Computed values

crystal, space group, system, expt., theory, remark, result
CrRh3, No. 221, -, -, rSCAN, -, net magnetic moment μ 0.4 μB/atom
ZrCu2, P21/m, on the lattice of ZrGe2, -, r²SCAN, -, average DOS within approximately ±0.2 eV of the Fermi level 0.987 states/eV per atom
VMoPt4, No. 47, -, -, r²SCAN, without LO-TO splitting, highest Γ-point phonon frequency 228 cm^-1
anatase-type stannic oxide, -, -, "SnO2 (rutile, P42/mnm): band gap = 3.8 eV (powder, UV-vis-NIR diffuse reflectance)", LC-ωPBE, -, "calculated direct gap Eg,dir 9.512 eV"
Hf3ZrN4Se2, No. 8, -, -, RPA@r2SCAN, -, enthalpy of formation -1.8 eV per atom
K2SCl4, No. 139, -, -, vdW-DF2, -, atomic volume 30 Å³ per atom
La3YSc4Sb4, No. 107, "[001], [100] shear strain component = +3.6%", -, PBEsol, -, calculated bandgap 0.0 eV
GaIn3As4, No. 10, -, -, PBEsol, -, average DOS within approximately ±0.4 eV of the Fermi level 0.425 states/eV per atom; max. Γ phonon freq. (computed cell) 188.8 cm^-1
CoB (cobalt monoboride), No. 62, -, -, HSE06, without LO-TO splitting, highest Γ-point phonon frequency 729 cm^-1
Ni7Al, No. 139, -, -, PBEsol+DMFT, -, largest screened d-shell local moment in the paramagnetic phase 0.280 Bohr magnetons; instantaneous d-shell moment (maximum over sites) 1.041 Bohr magnetons; quasiparticle mass enhancement 1/Z 1.965
NbRhSn, F-43m, -, -, r2SCANh, -, calculated bandgap 1.4 eV
Hf2ZrS4Se2, No. 156, -, -, SevenNet-l3i5+D3(BJ) (machine-learned potential), -, atomic volume 23 Å³ per atom
Co2LiSn, No. 225, at the lattice parameters of Co2FeSn, -, HSE12s, -, net magnetic moment μ 0.9 μB/atom
CsCl-type MnPd, -, "ε_biax = +2% in the (110) plane, all other strains zero", -, PET-OMat-S (machine-learned potential), not the ground state, min. optical phonon freq. at Γ (imag. as negative) 168.1 cm^-1
W5Nb3, No. 115, -, -, r²SCAN, -, phonon resistivity ρph perpendicular to c at T = 300 K 53.43 μΩ·cm; phonon-induced electrical resistivity in the c direction at 300 K 50.08 μΩ·cm; e-ph coupling constant 0.790; mean free path le of conduction electrons at 300 K 2.777 nm
CsOsF6, R-3m, -, -, SevenNet-l3i5 (machine-learned potential), -, enthalpy of formation -2.2 eV per atom